compound	symmetry	system	theory	atomic volume [Å³/atom]	lab value
ordered LiCl0.75Br0.25	Cmmm	-	DFT-PBE	18.0	-
CdZnNb2S7	C2	+1.5% biaxial strain in the (001) plane	DFT-PBEsol	23.5	-
VMnN2	R-3m	-2% uniaxial strain along [11-20]	DFT-PBE	8.6	-
Al2InBP4	P3m1	+1.5% uniaxial strain along [0001]	optB88-vdW	20.2	-
Ge2SbGaTe5	P3m1	P3m1 order with 30% unlike pairs	rVV10	30.4	-
Co4RuSi10	C2/m	at 4 GPa	WC	12.7	-
thallium arsenic selenide (Tl3AsSe3)	R3m	+2% biaxial strain in the (10-10) plane	DFT (r2SCAN)	30.6	unstrained Tl3AsSe3 (R3m): volume 28.50 Å³/atom (diffraction)
Cr3ZrN4	Cmmm	-	PET-OMat-S (machine-learned potential)	9.8	-
ordered Ta0.5Nb0.5As0.5P0.5	Imm2	-2.4% biaxial strain in the (010) plane	SCAN	16.0	-
Heusler Ga2IrLi	-	-	DFT-PBEsol	13.7	volume 13.53 Å³/atom (diffraction)
ordered W0.5Mo0.5Se2	Pmma	-	optB88-vdW	21.6	-
ordered Ca0.5Sr0.5SnO3	P4/mmm	-	DFT-PBEsol	13.2	-